When Th3SiBi2 (Fddd, no. 70) is calculated with r2SCAN+rVV10, the calculated bandgap is 0.00 eV.
When BaZrTeO6 (P-31c, no. 163) is calculated with HSE06, the calculated bandgap is 4.64 eV.
In experiments on SrCuScS3 (Cmcm), the band gap is 2.24 eV (powder, diffuse reflectance). We ran r2SCAN on SrCuScS3 (Cmcm, no. 63) and found that its calculated bandgap is 1.16 eV.
We ran HSE06 on K5AgO2Se (P4/mmm) and found that its calculated bandgap is 2.83 eV.
We ran r2SCAN on Ag24FeP23S24 (Cm, no. 8) and found that its calculated bandgap is 0.07 eV.
When In2S3 (γ, P-3m1) is measured, the optical gap is 1.44 eV (300 K, Sb-doped, absorption). When gamma-In2S3 is calculated with HSE06, the calculated bandgap is 1.42 eV.
In experiments on BaSnO3 (Pm-3m), the band gap is 3.0 eV (cubic perovskite, indirect, approximate). When cubic BaSnO3 (Pm-3m) (start: r²SCAN) is calculated with GW (G0W0@r2SCAN), the calculated bandgap is 2.97 eV.
We ran HSE06 on BaGd2Te4 (Pnma, no. 62) and found that its calculated bandgap is 1.46 eV.